We ran DFT (r2SCAN) on ZnTiO3 (zinc metatitanate) (space group Pna21) (remark: without LO-TO splitting) and found that its highest optical phonon frequency at Γ is 777 cm^-1.
When SnZnS2 (space group R3m) (on the lattice of SnZnSe2) is calculated with optB86b-vdW, the direction-averaged hole mass mh (harmonic mean) is 0.762 m0.
We ran SevenNet-l3i5 (machine-learned potential) on Li2SbNbO6 (space group P4/m) and found that its isotropic shear modulus μ (Hill approximation) is 89.77 GPa, its isotropic Young's modulus in the Voigt–Reuss–Hill (VRH) scheme is 221.5 GPa, its c11 is 220.8 GPa, its c12 is 112.9 GPa, its c13 is 47.11 GPa and its c33 is 407.8 GPa.
When In4Ga4SSe7 (space group Pm) is calculated with r2SCAN+D3(BJ) (remark: doubtful: it includes the strain energy of another functional's geometry), the formation energy is -0.67 eV/atom.
We ran HSE06@PBE on Se (selenium) (space group P3121) (-1.2% biaxial strain in the (0001) plane) and found that its computed min. direct gap is 0.893 eV. In the lab, unstrained Se (P3221) shows a smallest direct gap of 1.95 eV (at an unstated temperature).
We ran DFT (r2SCAN) on ScAu2 (space group I4/mmm) and found that its V/N is 18.4 Å3/atom.
When a 2D form of ZrS2 (zirconium disulfide) (-1.5% biaxial strain in its plane) is calculated with DFT (LDA) (remark: without LO-TO splitting), the highest optical phonon frequency at Γ is 357 cm^-1.
We ran WC on CdS (cadmium sulphide) (space group P63/mmc) (+2% uniaxial strain along [11-20], other dimensions held) and found that its computed band gap is 0.51 eV. Experiment gives unstrained CdS (phase not stated) a band gap of 2.4 eV (bulk macrocrystals).
We ran PET-MAD-S 1.6 (machine-learned potential) on rutile tantalum dioxide (space group P42/mnm) (+1% biaxial strain in the (001) plane, other dimensions held) and found that its energy difference ΔE with respect to the unstrained lattice is 3.779 meV atom⁻¹ and its average in-plane stress (tensile positive) is 5.028 GPa.
We ran MACE-MPA-0+D3(BJ) (machine-learned potential) on W4S7Se (space group Pm) (-1.6% biaxial strain in the (001) plane) and found that its energy difference ΔE with respect to the unstrained lattice is 9.088 meV atom⁻¹ and its average in-plane stress (tensile positive) is -5.235 GPa.
We ran DFT-PBEsol on CdZnS2 (space group P3m1) (+1% biaxial strain in the (0001) plane) and found that its unit cell dimension a is 3.971 angstrom, its lattice parameter c is 12.94 angstrom, its density is 4.545 g/cm^3, its avg. NN distance rNN is 2.392 angstrom, its shortest Cd–neighbor distance in the first coordination shell is 2.484 angstrom and its longest center-to-vertex distance in the Cd coordination polyhedron is 2.512 angstrom.
When Pb2ZrNbO6 (space group R3m) is calculated with LAK, the N(E) within ~0.2 eV of EF is 0.388 states/eV per atom.